compound; space group; case; theory; remark; result; experiment
ScTiGa2O6; R3, rhombohedral; -; PBEsol; -; "DOS within ~0.2 eV of EF 0.513 states/eV per atom; degree of spin polarisation around EF 97.34 %; maximum local spin moment 0.787 μ_B"; -
NaLiTa2O6; R3, rhombohedral; -; PBE; -; electron band mass 0.91 mₑ; -
Co2NiSi6; P-3m1, trigonal; under 12 GPa; r2SCAN; -; "a-axis length 3.691 Å; length of lattice vector c 9.090 Å; mass per unit volume 5.344 g/cm^3; mean distance to the closest neighbouring atom 2.244 Å; d_min(Si–first shell) 2.226 Å; distance from silicon to the furthest atom in its first coordination sphere 2.616 Å"; -
CsCl-type CsAu; Pm-3m; +2.4% uniaxial strain along [001]; PBE; -; "mass per unit volume 6.476 g/cm^3; mean distance to the closest neighbouring atom 3.802 Å; d_min(Au–first shell) 3.802 Å; distance from gold to the furthest atom in its first coordination sphere 3.802 Å; average transverse strain -0.564 %"; unstrained CsAu (CsCl type, Pm-3m): density 7.065 g/cm³
CuGe3Te4; Cmmm, orthorhombic; -; MACE-MPA-0 (machine-learned potential); -; lowest q = 0 optical phonon frequency ν_opt (minus sign if imaginary) -47.64 cm-1; -
Li2VNbO6; P4/m; -; PBEsol; -; volume per atom 10.3 Å3/atom; -
CuZr; Cm, monoclinic; (010) plane strained biaxially by -2%; EAM (force field); doubtful: it relaxed to a cell whose proportions differ from the given one's by over 8%; volume per atom 17.7 Å3/atom; -
SrMgH4; P4/mmm, tetragonal; -; PBE; -; "a-axis length 3.724 Å; length of lattice vector c 5.431 Å; mass per unit volume 2.556 g/cm^3; mean distance to the closest neighbouring atom 2.242 Å"; -
VFe5Co4; P4/mmm; -; PBEsol; doubtful; "a-axis length 2.826 Å; length of lattice vector c 13.82 Å; mass per unit volume 8.510 g/cm^3; mean distance to the closest neighbouring atom 2.421 Å"; -
SnSi6C3; Cm, monoclinic; under 6 GPa; PET-MAD-S 1.6 (machine-learned potential); -; volume per atom 13.2 Å3/atom; -
YRe2; P63/mmc; -; PBE; -; formation enthalpy -0.22 eV/atom; formation enthalpy -32.45 kcal/mol, or -0.4691 eV/atom (298 K)
SnSi3C2Ge2; Cm, monoclinic; -; MS2; -; DOS within ~0.2 eV of EF 0.225 states/eV per atom; -
Sr2MgReS6; Fm-3m; started as I4/mmm; MACE-MPA-0 (machine-learned potential); -; formation enthalpy -0.97 eV/atom; -
IrCoNi2Si4; Pm, monoclinic; under biaxial strain of +2.4% in the (001) plane, other dimensions fixed; PET-MAD-S 1.6 (machine-learned potential); -; "ΔE vs. the undeformed cell 17.51 meV per atom; average in-plane normal stress (+ tensile, − compressive) 8.905 GPa"; -
Ca2TiZrO6; P4/mmm, tetragonal; -; PBEsol; -; formation enthalpy -3.17 eV/atom; -
LaLuAl2O6; I-42m, tetragonal; -; PET-OMat-S (machine-learned potential); -; volume per atom 10.6 Å3/atom; -
InGaAs2; C2; C2 order; PBE; -; volume per atom 26.6 Å3/atom; -
Hf2Mo3N5; R-3m, rhombohedral; -; PET-OMAD-S (machine-learned potential); -; volume per atom 10.5 Å3/atom; -
MoNi3; Pmmn; on the lattice of TaNi3; PBE; -; DOS within ~0.2 eV of EF 0.855 states/eV per atom; -
MgS; P63mc, hexagonal; (0001) plane strained biaxially by +2.4%; PET-OMAD-S+D3(BJ) (machine-learned potential); -; "ΔE vs. the undeformed cell 6.743 meV per atom; average in-plane normal stress (+ tensile, − compressive) 2.032 GPa"; -
RbCaNi4As4; P4/mmm, tetragonal; -; PBE; -; formation enthalpy -0.51 eV/atom; -
Cs2AuSbCl6; P4/mmm, tetragonal; under 2 GPa; PET-OMAD-S (machine-learned potential); -; volume per atom 28.2 Å3/atom; -
Sr2TiSnO6; Fm-3m, cubic; -2.4% [110] uniaxial strain, lateral dimensions fixed; PBE; -; "ΔE vs. the undeformed cell 7.072 meV per atom; uniaxial stress (tension positive) -7.179 GPa"; -
cubic perovskite YAlO3; -; under 2 GPa; PBE; -; volume per atom 10.1 Å3/atom; YAlO3 (P63/mmc) at ambient pressure: volume 12.34 Å³/atom (diffraction)